compound, symmetry, system, observed, functional, remark, result
fct CoPt, -, "Pt-site Si (SiPt), 1 in every 16 substituted", -, PBEsol+DMFT, -, largest lasting magnetic moment of any d shell in the paramagnetic regime 1.397 μ_B; largest instantaneous d-shell moment m_inst 1.845 μ_B
cobalt monosilicide, No. 62, -, -, DFT (r2SCAN), -, magnetic moment 0.2 μB/atom
orthorhombic tin monosulfide, No. 62, -, "a = 11.188, b = 3.977, c = 4.318 Å (295 K, powder XRD, on the paper's own axes)", hybrid DFT (HSE06), -, lattice parameter a 11.38 Å; b-axis length 3.962 Å; cell parameter along the c axis 4.497 Å
Cd6SSe5 (10-10), No. 157, 6.4 Å thick film, -, HSE12s, -, valence band maximum below the vacuum level 6.5 eV
intermetallic CrPd8 (110), No. 139, 11.6 Å thick film, -, DFT-PBEsol, not the ground state, magnetic moment 0.3 μB/atom
scandium nickel bromide Sc7NiBr12, No. 148, "neutral Sc monovacancy (VSc) (next to 6 Br), supercell size: 40 atoms, reference: pure elements", -, hybrid DFT (HSE06), doubtful: it includes the strain energy of another functional's geometry, formation energy 1.4 eV
VPd5, Cmmm, "(010) surface, 5.7 Å film", -, HISS, doubtful: it includes the strain energy of another functional's geometry, specific surface energy 1.3 J m-2
tantalum molybdenum nitride Ta3MoN2, No. 156, "N-site C (CN) (next to 6 Ta), 1 in every 8 substituted", -, AM05, -, density of states within about 0.4 eV of the Fermi energy 0.495 states/eV per atom
Si8P7N, Cm, -, -, MS-B86bl, -, average electron effective mass 0.63 m_e
Ba2GaAsP, No. 59, "neutral Ga on the As site (GaAs), supercell size: 30 atoms", -, WC, -, density of states within about 0.4 eV of the Fermi energy 0.384 states/eV per atom
SnGe2Te3, P3m1, "sheet, 2 layers", -, HISS, -, calculated band-gap energy 0.0 eV
silver aluminum selenide (101), No. 84, 12.9 Å thick film, -, hybrid DFT (HSE06), -, specific surface energy 0.3 J m-2
intermetallic SrPtCu4, No. 187, "Cu-site Pd (PdCu) (6-fold site), 1 in every 24 substituted", -, DFT (LDA), doubtful: it includes the strain energy of another functional's geometry, ΔE_sub -0.5 eV
V2GaC, P63/mmc, -, -, MS-B86bl, -, density of states within about 0.4 eV of the Fermi energy 0.573 states/eV per atom
barium hafnium arsenide BaHfAs2, No. 194, "neutral Hf self-interstitial (Hf_i), supercell size: 32 atoms", -, WC, -, density of states within about 0.4 eV of the Fermi energy 0.302 states/eV per atom
intermetallic Pt2Ni3Al5 (110), No. 10, 5.4 Å thick film, -, DFT (r2SCAN), -, work function Φ 4.4 eV